Calculated properties

Task: estimate the HSE06 hybrid DFT result for a (0001) slab of Ba₃C₃IrN₃ (space group P6₃/m) (5.7-Å-thick slab).
Answer: theoretical energy gap 0.76 eV

Q: What does HSE06 hybrid DFT give for a (100)-oriented film of Rh₃Ru (around 8 Å in thickness)?
A: The theoretical energy gap is 0.00 eV.

Q: What does HSE06 hybrid DFT give for a (001) slab of Pd₂Ta (space group I4/mmm) (8.4-Å-thick slab)?
A: The theoretical energy gap is 0.00 eV.

Task: estimate the HSE06 hybrid DFT result for AgPt₂ (space group P3̄m1).
Answer: theoretical energy gap 0.00 eV

Task: estimate the EV93 result for a (010) slab of HfPdSi₂ (space group Pmc2₁) (7.0-Å-thick slab).
Answer: theoretical energy gap 0.00 eV

Q: What does r2SCAN meta-GGA give for a (001) slab of B1 cadmium oxide (11.8-Å-thick slab)?
A: The theoretical energy gap is 0.20 eV.
Experimentally, bulk CdO (Fm-3m) has an optical gap of 2.5 eV.

Task: estimate the HSE06 hybrid DFT result for the (101) surface of ScV2Ga4 (space group I4/mmm) (12.0 Å film).
Answer: theoretical energy gap 0.00 eV

Q: What does HISS give for the (100) surface of BaPb2F5I (space group P4/nmm) (6.0 Å film)?
A: The theoretical energy gap is 4.58 eV.

Task: estimate the GGA-PBEsol result for Ba₂S₅SnSr₂ (space group Cm).
Answer: theoretical energy gap 1.60 eV

Q: What does rev-vdW-DF2 give for an atomically thin sheet of BrCdF₂Tl (space group P4mm) (number of layers: 3)?
A: The theoretical energy gap is 0.00 eV.

Q: What does HSE06 hybrid DFT give for RuNbO4 (space group I41md) (remark: doubtful)?
A: The theoretical energy gap is 1.26 eV.

Q: What does HSE12s give for a (100) slab of K2NiF4-type O₄Sr₂V (5.7-Å-thick slab)?
A: The theoretical energy gap is 0.00 eV.
In experiments on O4Sr2V (I4/mmm), the band gap is 0.2 eV (film, optical conductivity).

Q: What does r2SCAN meta-GGA give for the (110) surface of MoMn2Ga (space group P4/mmm) (6.3 Å film) (remark: doubtful)?
A: The theoretical energy gap is 0.00 eV.

Task: estimate the r2SCAN+D3(BJ) result for a (110) slab of Ca₂O₈Ti₃ (space group C2/m) (5.2-Å-thick slab).
Answer: theoretical energy gap 3.33 eV

Task: estimate the HSE06 hybrid DFT result for Cu4ZnHgSn2Se4Te4 (space group Amm2) (remark: doubtful).
Answer: theoretical energy gap 0.22 eV

Task: estimate the HSE06 hybrid DFT result for BaPt2Cu3 (space group P6/mmm).
Answer: theoretical energy gap 0.00 eV